Highest zone-center phonon (calculated without LO-TO splitting): calculated and measured

α-quartz SiO2 (P3121). Calculations give 1133 cm⁻¹ with PBE, 1228 cm⁻¹ with BKS (force field), 1125 cm⁻¹ with PET-OMAD-S (machine-learned potential), 576 cm⁻¹ with Vashishta (force field), 1134 cm⁻¹ with PET-OMat-S (machine-learned potential), 1106 cm⁻¹ with LDA, 1140 cm⁻¹ with PBEsol and 1178 cm⁻¹ with non-SCC DFTB (tight binding). Experiment gives 1157 cm⁻¹ (1.5 K, infrared reflectivity fit).

Mn4Ta2O9 (P-3c1). Calculations give 781 cm⁻¹ with r2SCAN+U. Measurements give 789 cm⁻¹ (polycrystal, 295 K, Raman).

CoSb3 skutterudite. Calculations give 258 cm⁻¹ with PBE, 285 cm⁻¹ with PBE0, 277 cm⁻¹ with AM05, 263 cm⁻¹ with PET-MAD, harmonic, on a structure that the potential relaxed and DFT didn't, 275 cm⁻¹ with PBEsol, 272 cm⁻¹ with vdW-DF-cx, 287 cm⁻¹ with r2SCAN0 and 267.9 cm⁻¹ with r2SCAN. Measurements give 275 cm⁻¹ (skutterudite, highest infrared-active F_u mode, far-infrared spectroscopy).

rutile MnF2. Calculations give 475 cm⁻¹ with r2SCAN+U, 456 cm⁻¹ with PBEsol, 451 cm⁻¹ with revTPSS, 443 cm⁻¹ with PBE+U, 363.7 cm⁻¹ with MACE-MPA-0 (machine-learned potential), 476 cm⁻¹ with r2SCAN, 468 cm⁻¹ with LDA and 472 cm⁻¹ with PBE0. In the lab it is 480.5 cm⁻¹ (rutile, antiferromagnetic, 5 K, Raman scattering).